C49 TiSi₂ (Cmcm) by rMS-RPBEl → atomic volume 14 Å^3/atom; vs observed: TiSi2 (Fddd): volume = 14.14 Å³/atom (diffraction)
Ca₂WS₅ (C2) by TASK → calculated E_g 1.4 eV
AuCrO₂ (P6₃/mmc) by HISS (remark: not the ground state) → atomic volume 12 Å^3/atom
NbPtSi₂ (P4/nmm) by HSE12s → density of states N(E) averaged over approximately E_F ± 0.2 eV 0.411 states/eV per atom